Computed values

rhombohedral CuLaO$_3$, uniaxial [0001] strain of -2.4%; AM05; DOS within ~0.2 eV of E$_F$ 0.272 states/eV per atom
Ti$_2$SiC (P4/mmm), uniaxial [100] strain of -1%; SevenNet-l3i5 (machine-learned potential) (remark: without LO-TO splitting); ω$_{max}$(Γ) 527 cm⁻¹
Mn2AlPb (I4mm); PET-OMat-S (machine-learned potential) (remark: without LO-TO splitting); ω$_{max}$(Γ) 319 cm⁻¹
TiBaAs$_2$O$_8$ (P$\bar{3}$); MS0 (remark: doubtful); m$_e$* 2.22 m_0
In$_4$SnTe$_7$ (P$\bar{3}$m1); r²SCAN; DOS within ~0.4 eV of E$_F$ 0.290 states/eV per atom
CuCsTe (P6$_3$/mmc); r²SCAN; mass density 5.323 g/cm3; mean NN distance 3.023 angstrom; unit cell dimension a 4.487 angstrom; c 11.60 angstrom; avg. NN distance at the Cs site (12 neighbors) 3.888 angstrom
GaNbZrC (P6$_3$mc); HSEsol+SOC; DOS within ~0.2 eV of E$_F$ 0.231 states/eV per atom
CdTa3B8 (P6/mmm); rev-vdW-DF2 (remark: doubtful: it includes the strain energy of another functional's geometry); ΔH$_f$ -0.4 eV atom⁻¹
In6AsPS4 (C2/m); PET-MAD-S 1.6 (machine-learned potential) (remark: without LO-TO splitting); ω$_{max}$(Γ) 234 cm⁻¹
Al$_4$PAs$_2$Sb (P$\bar{4}$2m); PBEsol; hole effective mass m$_h$* harmonically averaged over directions 0.238 m_0; polycrystalline shear modulus in the Voigt-Reuss-Hill approximation 37.33 GPa; Young's modulus (Voigt–Reuss–Hill average) 95.01 GPa; single-crystal elastic constant C11 103.6 GPa; single-crystal elastic constant C12 52.45 GPa
ZnCu$_3$Y$_2$ (R$\bar{3}$m); HSE06; V/N 18 Å^3/atom
InZn$_5$Rh$_4$La$_2$ (Cmmm); HSE06; DOS within ~0.4 eV of E$_F$ 0.402 states/eV per atom
Al2BNP2 (Cm); r²SCAN; average Al-site bond length (first coordination sphere) 1.956 angstrom
Mg$_4$HgS$_5$ (I$\bar{4}$m2); r²SCAN; ΔH$_f$ -1.4 eV atom⁻¹
Ga$_2$In$_2$AsSb$_3$ (Pmm2); vdW-DF2; V/N 35 Å^3/atom
Sn$_2$MgS$_3$ (Immm); PET-OMAD-S (machine-learned potential); ΔH$_f$ -0.8 eV atom⁻¹
Na$_2$GeN$_2$ (I4/mmm), biaxially strained by +1.5% in the (100) plane, cell otherwise fixed; HSE06 (remark: without LO-TO splitting); ω$_{max}$(Γ) 980 cm⁻¹
NiTaSi (F$\bar{4}$3m), -2% biaxial strain parallel to (001); HISS; calculated band-gap energy 0.0 eV
Ba$_4$SeTe$_3$ (Pmmm), -2.4% biaxial strain parallel to (001); r²SCAN; unit cell dimension a 4.795 angstrom; unit-cell edge length b 6.808 angstrom; c 10.04 angstrom; mass density 5.125 g/cm3; mean NN distance 3.394 angstrom; minimum distance from Te to its nearest neighbors 3.404 angstrom
CaGeTe$_2$ (R$\bar{3}$m); r2SCAN0; calculated minimum direct band gap 2.863 eV
Rh$_2$InSi (P4/mmm), in the MgRh$_2$Si lattice; PBEsol; DOS within ~0.2 eV of E$_F$ 0.407 states/eV per atom; mean Fermi velocity ⟨v$_F$⟩ 4.746 10⁵ m/s; unscreened plasma energy averaged over polarisation directions 5.351 eV; Drude ħω_p (ab-plane component) 5.234 eV; c-axis unscreened plasma energy 5.578 eV; ρ × λ (directional average) 11.97 10⁻¹⁶ Ω m²
Ga$_4$ZnAs$_4$S (R3m); HLE17; m$_e$* 0.06 m_0
3R beta-CuCNS (R3m), uniaxial [11$\bar{2}$0] strain of -1%; BLYP; energy relative to the unstrained structure 0.189 meV atom⁻¹; axial stress under uniaxial loading (tensile positive) -0.318 GPa
MgBeGe2P4 (I-4), on the lattice of MgBeSi2P4; HSE06; calculated band-gap energy 1.9 eV
PdFe (I4$_1$/amd), +1% biaxial strain parallel to (001); PET-OMat-S (machine-learned potential) (remark: without LO-TO splitting); ω$_{max}$(Γ) 218 cm⁻¹
Cu$_2$AgI$_4$ (P$\bar{4}$2m), -1.2% biaxial strain parallel to (001); r²SCAN (remark: doubtful: the average over energy may be far from the value at the Fermi level itself, and can even change the other way); DOS within ~0.2 eV of E$_F$ 0.766 states/eV per atom
Co$_3$CrV$_2$Ta$_6$ (Immm); MACE-MPA-0 (machine-learned potential); polycrystalline shear modulus in the Voigt-Reuss-Hill approximation 68.58 GPa; Young's modulus (Voigt–Reuss–Hill average) 186.6 GPa; max. Γ phonon freq. (computed cell) 224.7 cm⁻¹; mixing energy relative to Ta$_2$CrCo and Ta$_2$VCo in the Fm$\bar{3}$m structure 3.611 meV atom⁻¹; ν (Hill average) 0.360; speed of sound (longitudinal, polycrystalline) 4.873 km/s
Zn$_2$HgS$_2$Te (Imm2); r2SCAN+SOC (remark: doubtful: it includes the strain energy of another functional's geometry); ΔH$_f$ -0.6 eV atom⁻¹
rock-salt ScSb; PBEsol; unit cell dimension a 5.810 angstrom; mass density 5.646 g/cm3; mean NN distance 2.905 angstrom; average distance d$_{avg}$ from Sb to the 6 nearest atoms 2.905 angstrom [measured: a = 5.852 Å (diffraction)]
AuTa (Cmcm); HSE06 (remark: without LO-TO splitting); ω$_{max}$(Γ) 179 cm⁻¹
SbAlNP (P2221), on the lattice of GaAlNP; WC; DOS within ~0.2 eV of E$_F$ 0.169 states/eV per atom
Pt$_3$Ti (I4/mmm); AM05; DOS within ~0.2 eV of E$_F$ 0.609 states/eV per atom; mean Fermi velocity ⟨v$_F$⟩ 3.425 10⁵ m/s